B3LYP predicts that Ge<sub>3</sub>Si<sub>5</sub> in P-43m, cubic (remark: doubtful: it includes the strain energy of another functional's geometry) has an enthalpy of mixing ΔH<sub>mix</sub> with respect to pure Fd-3m germanium and Fd-3m silicon of 20.80 meV atom⁻¹.
GGA-PBE gives the (11-20) face of CNbTa in P3m1, trigonal (4.7 Å thick film) a mean nearest-neighbor separation of 2.106 Å, a film thickness (nucleus to nucleus) of 2.998 Å and a shortest interatomic distance of 2.074 Å.
PW91 gives SnSb in P4/mmm a mean atomic volume of 30.2 Å³ per atom. When SnSb (Fm-3m) is measured, the volume is 28.79 Å³/atom (diffraction).
TPSS gives NaO<sub>2</sub>Sb in C2/c, monoclinic a m<sub>e</sub>* of 0.41 mₑ.